Task: estimate the MACE-MPA-0+D3(BJ) (machine-learned potential) result for wurtzite GaAs (remark: without LO-TO splitting).
Answer: highest phonon wavenumber at q = 0 (without LO–TO splitting) 256 cm-1
When GaAs (P63mc) is measured, the highest zone-centre phonon is 267 cm⁻¹ (nanostructure, Raman scattering at room temperature).

Task: estimate the DFT (LDA) result for Al2CO (P-6m2) (at 9 GPa) (remark: without LO-TO splitting).
Answer: highest phonon wavenumber at q = 0 (without LO–TO splitting) 813 cm-1

Task: estimate the DFT-PBE result for trigonal InGaSbAs$_{3}$ (P3m1) (remark: without LO-TO splitting).
Answer: highest phonon wavenumber at q = 0 (without LO–TO splitting) 221 cm-1

Task: estimate the Stillinger-Weber (force field) result for CdHgSeTe (R3m) (+3% biaxial strain in the (0001) plane, other dimensions held) (remark: without LO-TO splitting).
Answer: highest phonon wavenumber at q = 0 (without LO–TO splitting) 227 cm-1

Q: What does DFT-PBEsol give for a sheet of Ga$_{2}$SeTe$_{2}$ (same cell size and shape as Sb$_{2}$SeTe$_{2}$) (remark: without LO-TO splitting)?
A: The highest phonon wavenumber at q = 0 (without LO–TO splitting) is 175 cm-1.

Task: estimate the DFT-PBEsol result for rhombohedral ordered Sn$_{0.5}$Ge$_{0.5}$Te (R$\bar{3}$m) (under biaxial strain of +2.4% in the (0001) plane) (remark: without LO-TO splitting).
Answer: highest phonon wavenumber at q = 0 (without LO–TO splitting) 136 cm-1

Task: estimate the PBE+D3(BJ) result for NiAs-type AlAs (remark: without LO-TO splitting).
Answer: highest phonon wavenumber at q = 0 (without LO–TO splitting) 395 cm-1
When AlAs (zinc blende, F-43m) is measured, the highest zone-centre phonon is 363 cm⁻¹ (Raman).

Task: estimate the DFT-PBE result for tetragonal AlNbO$_{4}$ (P$\bar{4}$m2) (remark: without LO-TO splitting).
Answer: highest phonon wavenumber at q = 0 (without LO–TO splitting) 709 cm-1

Q: What does DFT (r2SCAN) give for YSc2InN4 (I4/mmm) (+4.5% shear strain between [110] and [001]) (remark: without LO-TO splitting)?
A: The highest phonon wavenumber at q = 0 (without LO–TO splitting) is 541 cm-1.

Task: estimate the SevenNet-0 (machine-learned potential) result for cubic RePtSb (F$\bar{4}$3m) (same cell size and shape as MnPtSb) (remark: without LO-TO splitting).
Answer: highest phonon wavenumber at q = 0 (without LO–TO splitting) 144 cm-1

Q: What does PET-OMAD-S (machine-learned potential) give for Bi4Sb (I4/mmm) (remark: without LO-TO splitting)?
A: The highest phonon wavenumber at q = 0 (without LO–TO splitting) is 75 cm-1.

Q: What does DFT-PBEsol give for alpha-quartz-type CO$_{2}$ (pressure: 5 GPa) (remark: without LO-TO splitting)?
A: The highest phonon wavenumber at q = 0 (without LO–TO splitting) is 1199 cm-1.
In experiments on CO2 (alpha-CO2 (cubic), Pa-3), the highest zone-centre phonon is 2344 cm⁻¹ (film, 65 K, infrared transmission spectroscopy).

Task: estimate the DFT (LDA) result for a sheet of SnSSe (same cell size and shape as WSSe) (remark: without LO-TO splitting).
Answer: highest phonon wavenumber at q = 0 (without LO–TO splitting) 263 cm-1

Task: estimate the DFT (LDA) result for tetragonal SnO$_{2}$ (P4$_{2}$/nmc) (remark: without LO-TO splitting).
Answer: highest phonon wavenumber at q = 0 (without LO–TO splitting) 720 cm-1
Measurements on SnO2 (rutile (cassiterite), P42/mnm) find a highest zone-centre phonon of 773 cm⁻¹ (Raman).

Task: estimate the DFT (r2SCAN) result for monoclinic ordered Sn$_{0.125}$Si$_{0.875}$C (Pm) (shear strain of +6.75% between the [010] and [001] directions) (remark: without LO-TO splitting).
Answer: highest phonon wavenumber at q = 0 (without LO–TO splitting) 927 cm-1

Q: What does DFT-PBE give for rhombohedral ordered SnS$_{0.5}$Se$_{0.5}$ (R$\bar{3}$m) (under biaxial strain of -1% in the (10$\bar{1}$0) plane) (remark: without LO-TO splitting)?
A: The highest phonon wavenumber at q = 0 (without LO–TO splitting) is 178 cm-1.

Q: What does AM05 give for wurtzite AlN (P6$_{3}$mc) (under biaxial strain of -2.4% in the (0001) plane) (remark: without LO-TO splitting)?
A: The highest phonon wavenumber at q = 0 (without LO–TO splitting) is 739 cm-1.
Experiment gives AlN (F-43m) a highest zone-centre phonon of 646 cm⁻¹ (film, infrared spectroscopic ellipsometry).

Q: What does GFN1-xTB (tight binding) give for AlGa3P4 (P-43m) (+3% biaxial strain in the (001) plane) (remark: without LO-TO splitting)?
A: The highest phonon wavenumber at q = 0 (without LO–TO splitting) is 342 cm-1.

Task: estimate the DFT (r2SCAN) result for PtSb2 (Pa-3) (on the lattice of AuSb2) (remark: without LO-TO splitting).
Answer: highest phonon wavenumber at q = 0 (without LO–TO splitting) 174 cm-1
In experiments on unstrained PtSb2 (Pa-3), the highest zone-centre phonon is 202 cm⁻¹ (single crystal, 295 K, far-infrared reflectivity).

Q: What does DFT-PBE give for orthorhombic Ce$_{2}$ZrO$_{6}$ (Immm) (remark: without LO-TO splitting)?
A: The highest phonon wavenumber at q = 0 (without LO–TO splitting) is 568 cm-1.

Q: What does DFT-PBE give for tetragonal Y$_{2}$ScInN$_{4}$ (I$\bar{4}$m2) (remark: without LO-TO splitting)?
A: The highest phonon wavenumber at q = 0 (without LO–TO splitting) is 465 cm-1.

Task: estimate the DFT-PBE result for 6H-ZnS (P6$_{3}$mc) (remark: without LO-TO splitting).
Answer: highest phonon wavenumber at q = 0 (without LO–TO splitting) 327 cm-1
Measurements on ZnS (F-43m) find a highest zone-centre phonon of 277 cm⁻¹ (Raman scattering at room temperature).

Task: estimate the DFT (r2SCAN) result for AlB2-type ScB$_{2}$ (P6/mmm) (remark: without LO-TO splitting).
Answer: highest phonon wavenumber at q = 0 (without LO–TO splitting) 753 cm-1

Task: estimate the DFT-PBEsol result for cubic Cs$_{2}$GeF$_{6}$ (Fm$\bar{3}$m) (remark: without LO-TO splitting).
Answer: highest phonon wavenumber at q = 0 (without LO–TO splitting) 571 cm-1
In the lab, Cs2GeF6 (Fm-3m) shows a highest zone-centre phonon of 614 cm⁻¹ (powder, Raman).

Q: What does PBE+D3(BJ) give for Sb2Te3 (R-3m) (at 4 GPa) (remark: without LO-TO splitting)?
A: The highest phonon wavenumber at q = 0 (without LO–TO splitting) is 179 cm-1.
Experimentally, Sb2Te3 (rhombohedral, R-3m) at ambient pressure has a highest zone-centre phonon of 165 cm⁻¹ (Raman spectroscopy).

Task: estimate the DFT (r2SCAN) result for LiAuF6 (R-3) (-0.8% biaxial strain in the (0001) plane) (remark: without LO-TO splitting).
Answer: highest phonon wavenumber at q = 0 (without LO–TO splitting) 629 cm-1

Q: What does MACE-MPA-0 (machine-learned potential) give for rhombohedral ScAlGa$_{2}$O$_{6}$ (R3) (remark: without LO-TO splitting)?
A: The highest phonon wavenumber at q = 0 (without LO–TO splitting) is 657 cm-1.

Task: estimate the PET-MAD-S 1.6 (machine-learned potential) result for zinc-blende Si$_{0.5}$Ge$_{0.5}$ (remark: without LO-TO splitting).
Answer: highest phonon wavenumber at q = 0 (without LO–TO splitting) 411 cm-1
In the lab, Si0.5Ge0.5 (diamond-type random alloy, Fd-3m) shows a highest zone-centre phonon of 490 cm⁻¹ (film, 300 K, Raman scattering).

Q: What does Stillinger-Weber (force field) give for tetragonal ordered ZnSe$_{0.5}$Te$_{0.5}$ (P$\bar{4}$m2) (-1% strain applied along the [110] axis) (remark: without LO-TO splitting)?
A: The highest phonon wavenumber at q = 0 (without LO–TO splitting) is 315 cm-1.

Q: What does PBE+D3(BJ) give for tetragonal CdTeMoO$_{6}$ (P$\bar{4}$2$_{1}$m) (under biaxial strain of -1% in the (001) plane) (remark: without LO-TO splitting)?
A: The highest phonon wavenumber at q = 0 (without LO–TO splitting) is 938 cm-1.

Q: What does DFT-PBEsol give for cubic Cs$_{2}$SeBr$_{6}$ (Fm$\bar{3}$m) (-1.2% strain applied along the [111] axis) (remark: without LO-TO splitting)?
A: The highest phonon wavenumber at q = 0 (without LO–TO splitting) is 219 cm-1.

Task: estimate the PET-OMAD-S (machine-learned potential) result for CuAu-ordered CuInS$_{2}$ (remark: without LO-TO splitting).
Answer: highest phonon wavenumber at q = 0 (without LO–TO splitting) 298 cm-1
Experimentally, CuInS2 (I-42d) has a highest zone-centre phonon of 328 cm⁻¹ (infrared spectroscopy).